Fe3Co (#65), [100] axis strained uniaxially by -0.8%
functional: MACE-MPA-0 (machine-learned potential)
strain energy: 0.401 meV atom⁻¹
uniaxial normal stress (compression negative): -1.382 GPa

hcp copper, [11-20] axis strained uniaxially by +2%
functional: EAM (force field)
volume: 11.8 A^3/atom
lab value: unstrained Cu (Fm-3m): volume 11.81 Å³/atom (diffraction)

HfVC (P3m1)
functional: DFT-PBE
formation energy from the elements: -0.48 eV/atom

TcO2 (technetium(IV) oxide) (#136)
functional: optB86b-vdW
formation energy from the elements: -1.62 eV/atom
lab value: TcO2 (monoclinic, P21/c): formation enthalpy -433 kJ/mol

PbSnO2Se (#107), at 9 GPa
functional: DFT-PBEsol
density of states N(E) averaged over approximately EF ± 0.2 eV: 0.296 states/eV per atom

PbMgSeTe (P3m1)
functional: WC
hole conductivity effective mass (directional harmonic mean): 0.445 m0

gaspéite (nickelous carbonate), [11-20] axis strained uniaxially by -1%
functional: LDA+U
largest single-site spin moment (m_max): 1.710 μB
lab value: NiCO3 (R-3c): ordered moment 1.9 μB (for Ni, at 4.5 K, by neutron diffraction, on a powder)

Sc2LaAlO6 (#146)
functional: DFT-PBE
electron effective mass: 1.28 m0

SrPbTi2O6 (#225)
functional: DFT (r2SCAN)
remark: doubtful
hole conductivity effective mass (directional harmonic mean): 1.019 m0

CsLuTi2O6 (Amm2)
functional: DFT (r2SCAN)
lattice parameter a: 7.673 Å
b: 5.692 Å
lattice parameter c: 5.842 Å
crystallographic density Dx: 6.503 g/cm3
average nearest-neighbor distance: 2.003 Å
shortest Cs nearest-neighbour distance: 2.846 Å

LuSc2N3 (P-3m1)
functional: DFT-PBEsol
formation energy from the elements: -2.07 eV/atom

ordered Sn0.25Ge0.25Si0.5O2 (#35)
functional: MACE-MPA-0+D3(BJ) (machine-learned potential)
incompressibility: 244 GPa

Nb2SeTe3 (P3m1)
functional: rev-vdW-DF2
density of states N(E) averaged over approximately EF ± 0.2 eV: 1.052 states/eV per atom
polycrystalline shear modulus in the Voigt-Reuss-Hill approximation: 15.69 GPa
Young's modulus (Voigt–Reuss–Hill average): 41.41 GPa
elastic stiffness constant C11: 104.1 GPa
elastic stiffness constant C12: 36.06 GPa
elastic stiffness constant C13: 12.26 GPa

beta-Si3N4 (P63/m), -2% biaxial strain in the (0001) plane
functional: DFT-PBEsol
lattice parameter a: 7.474 Å
lattice parameter c: 2.939 Å
crystallographic density Dx: 3.276 g/cm3
average nearest-neighbor distance: 1.714 Å
shortest Si nearest-neighbour distance: 1.709 Å
largest Si–ligand distance in the first coordination shell: 1.731 Å
lab value: unstrained Si3N4 (β, P63/m): a = 7.608, c = 2.911 Å, density 3200 kg/m³

Nb3WO8 (#65)
functional: DFT (r2SCAN)
formation energy from the elements: -2.55 eV/atom

Ta3AlC2 MAX phase, [1-100] axis strained uniaxially by -2%
functional: DFT-PBE
density of states N(E) averaged over approximately EF ± 0.4 eV: 0.187 states/eV per atom
strain energy: 6.852 meV atom⁻¹
uniaxial normal stress (compression negative): -8.318 GPa

Ca2TiSnO6 (#87), fixed Sr2TiSnO6 cell
functional: DFT-PBE
theoretical energy band gap: 2.36 eV

FePd (iron palladium) (#221)
functional: PET-OMat-S (machine-learned potential)
remark: not the ground state
total-energy difference E − E_P3m1: 50.81 meV atom⁻¹

InGaSe2 (P-3m1)
functional: DFT (LDA)
formation energy from the elements: -0.50 eV/atom

Mg2SiO4 (dimagnesium silicate) (#227), biaxially strained by -3% in the (001) plane
functional: DFT-PBEsol
crystallographic density Dx: 3.661 g/cm3
average nearest-neighbor distance: 1.764 Å
shortest Mg nearest-neighbour distance: 2.009 Å
largest Mg–ligand distance in the first coordination shell: 2.095 Å
out-of-plane strain ε⊥ for the (001) orientation: 2.152 %
lab value: unstrained Mg2SiO4 (ringwoodite (γ), Fd-3m): density 3.559 g/cm³ (single crystal)

LaAlO3 (lanthanum aluminium oxide) (#140), at 16 GPa
functional: PET-OMat-S (machine-learned potential)
volume: 10.3 A^3/atom
lab value: LaAlO3 (Pm-3m) at ambient pressure: volume 11.11 Å³/atom (diffraction)

zinc-blende ZnSe
functional: PW91
theoretical energy band gap: 1.14 eV
lab value: band gap 2.6 eV (300 K)

HgGa2Te4 (mercury gallium telluride) (#82)
functional: DFT-PBE
volume: 33.7 A^3/atom

MoSeTe (#156), shear strain of +3% between the [11-20] and [0001] directions
functional: rev-vdW-DF2
average nearest-neighbor distance: 2.608 Å
shortest Te nearest-neighbour distance: 2.716 Å
largest Te–ligand distance in the first coordination shell: 2.724 Å

HfZr2SiO8 (I-42m)
functional: DFT-PBEsol
formation energy from the elements: -3.40 eV/atom

ordered Si0.5Sn0.5 (#225)
functional: DFT-PBE
N(EF): 0.547 states/eV per atom
average vF: 12.71 10⁵ m/s
total-energy difference E − E_Cm: 6.57 meV atom⁻¹

Sc4Ga3BN8 (Pm)
functional: hybrid DFT (HSE06)
theoretical lowest direct band-gap energy E_dir: 3.258 eV

ordered Ga0.75Al0.25As (#160)
functional: DFT (r2SCAN)
hole conductivity effective mass (directional harmonic mean): 0.148 m0

Ni4SiGe3 (Pm), at 3 GPa
functional: DFT-PBEsol
theoretical energy band gap: 0.00 eV

Mn2B2C (Cmcm)
functional: DFT-PBE
formation energy from the elements: 0.08 eV/atom

CoPdNiSi6 (#44)
functional: DFT (r2SCAN)
lattice parameter a: 3.827 Å
b: 5.585 Å
lattice parameter c: 11.49 Å
crystallographic density Dx: 5.309 g/cm3
average nearest-neighbor distance: 2.326 Å

CaGa4O7 (#15), biaxially strained by -2% in the (001) plane
functional: DFT-PBE
largest Ca–ligand distance in the first coordination shell: 2.356 Å
out-of-plane strain ε⊥ for the (001) orientation: 1.534 %